DFT results

HSE06 predicts that the (11-20) surface of Mo2CSi (P-6m2) (4.4 Å film) has a density of states N(E) averaged over approximately E_F ± 0.2 eV of 0.510 states/eV per atom.
GGA-PBEsol predicts that a (1 1 0)-oriented surface of cubic Ca2AuGa (Fm-3m, #225) (10.2 Å film) (remark: doubtful) has a density of states N(E) averaged over approximately E_F ± 0.2 eV of 0.696 states/eV per atom.
r²SCAN+SOC predicts that cubic ordered CoGa0.5Al0.5 (Fm-3m, #225) has a density of states N(E) averaged over approximately E_F ± 0.2 eV of 0.493 states/eV per atom.
BEEF-vdW predicts that a (1 1 0)-oriented surface of L21 MnCo2Al (9.9 Å film) has a density of states N(E) averaged over approximately E_F ± 0.2 eV of 0.793 states/eV per atom, a spin polarization near the Fermi level of 35.81 % and a highest spin moment of any atom of 3.120 Bohr magnetons.
r²SCAN gives a (010) surface slab of Sc2Ni2Zn (about 8 Å thick (on the ordered crystal's own axes)) a density of states N(E) averaged over approximately E_F ± 0.2 eV of 0.889 states/eV per atom.
HSE06 predicts that a (1 0 1)-oriented surface of tetragonal TiNi4Al5 (P4/mmm, #123) (11.2 Å film) has a density of states N(E) averaged over approximately E_F ± 0.2 eV of 0.408 states/eV per atom.
r²SCAN gives a (1 1 0)-oriented surface of monoclinic IrCo7Ni2 (C2/m, #12) (9.8 Å film) a density of states N(E) averaged over approximately E_F ± 0.2 eV of 0.923 states/eV per atom, a spin polarization near the Fermi level of -62.55 % and a highest spin moment of any atom of 2.174 Bohr magnetons.
GGA-PBEsol gives tetragonal TiAu2 (I4/mmm, #139) a density of states N(E) averaged over approximately E_F ± 0.2 eV of 0.619 states/eV per atom, an average v_F of 2.036 10⁵ m/s, a spin polarization near the Fermi level of 29.88 % and a highest spin moment of any atom of 0.235 Bohr magnetons.
r²SCAN+SOC predicts that a (11-20)-oriented surface of hexagonal CaPtGa (P-6m2, #187) (8.6 Å film) has a density of states N(E) averaged over approximately E_F ± 0.2 eV of 0.528 states/eV per atom.
HSE06 predicts that a (100) film of Ca2AgIn (about 10 Å thick ({110} on the underlying cubic axes), with La for the outermost Ca) (remark: doubtful) has a density of states N(E) averaged over approximately E_F ± 0.2 eV of 0.601 states/eV per atom.
r²SCAN gives a (110) surface slab of MgY2Sc (about 7 Å thick, with Cd for the outermost Mg) a density of states N(E) averaged over approximately E_F ± 0.2 eV of 1.615 states/eV per atom.
r²SCAN+SOC predicts that a (1 1 0)-oriented surface of orthorhombic IrPdSi2 (Pmc2_1, #26) (9.0 Å film) has a density of states N(E) averaged over approximately E_F ± 0.2 eV of 0.382 states/eV per atom.
LDA predicts that cubic VMn2Ga (Fm-3m, #225) (remark: doubtful) has a density of states N(E) averaged over approximately E_F ± 0.2 eV of 0.930 states/eV per atom, an average v_F of 1.658 10⁵ m/s, a spin polarization near the Fermi level of -86.34 % and a highest spin moment of any atom of 1.448 Bohr magnetons. Experiment gives it an ordered moment of -1.28 μB (for Mn, 295 K, neutron diffraction at room temperature).
LDA predicts that a (11-20)-oriented surface of hexagonal TiPd2In (P6_3/mmc, #194) (8.7 Å film) has a density of states N(E) averaged over approximately E_F ± 0.2 eV of 0.797 states/eV per atom.
r²SCAN gives a (1 1 0)-oriented surface of tetragonal Ti2TaMo3 (P4mm, #99) (6.7 Å film) a density of states N(E) averaged over approximately E_F ± 0.2 eV of 0.919 states/eV per atom.
HSE06 predicts that a (1 0 1)-oriented surface of tetragonal MgTi (P4/nmm, #129) (8.2 Å film) has a density of states N(E) averaged over approximately E_F ± 0.2 eV of 0.535 states/eV per atom.
GGA-PBEsol gives a (0 1 0)-oriented surface of monoclinic Au3InSbBi (P2_1/m, #11) (6.1 Å film) (remark: doubtful) a density of states N(E) averaged over approximately E_F ± 0.2 eV of 0.368 states/eV per atom.
GGA-PBEsol predicts that a (1 0 0)-oriented surface of tetragonal La5RuSe4 (I4/m, #87) (9.5 Å film) has a density of states N(E) averaged over approximately E_F ± 0.2 eV of 0.668 states/eV per atom.
HSE06 gives a (0 1 0)-oriented surface of orthorhombic Nb3V5 (Cmmm, #65) (11.1 Å film) a density of states N(E) averaged over approximately E_F ± 0.2 eV of 1.051 states/eV per atom.
HSE12 gives a (0 1 0)-oriented surface of orthorhombic Mg3LaY2Ir3 (Amm2, #38) (18.8 Å film) a density of states N(E) averaged over approximately E_F ± 0.2 eV of 0.345 states/eV per atom.
rMS-RPBEl gives a (100) surface slab of dititanium carbide (about 10 Å thick, with Zr for the outermost Ti) a density of states N(E) averaged over approximately E_F ± 0.2 eV of 0.714 states/eV per atom, a spin polarization near the Fermi level of 12.81 % and a highest spin moment of any atom of 0.249 Bohr magnetons.
GGA-PBEsol gives a (0 0 1)-oriented surface of orthorhombic Au2Al (Pnma, #62) (13.3 Å film) a density of states N(E) averaged over approximately E_F ± 0.2 eV of 0.322 states/eV per atom.
r²SCAN gives the (311) surface of L12 Ni3Fe (Pm-3m) (4.2 Å film) a density of states N(E) averaged over approximately E_F ± 0.2 eV of 0.699 states/eV per atom, a spin polarization near the Fermi level of -59.41 % and a highest spin moment of any atom of 3.304 Bohr magnetons.
r²SCAN+rVV10 predicts that orthorhombic nickel bismuthide (Cmcm, #63) has a density of states N(E) averaged over approximately E_F ± 0.2 eV of 0.577 states/eV per atom and an average v_F of 5.744 10⁵ m/s.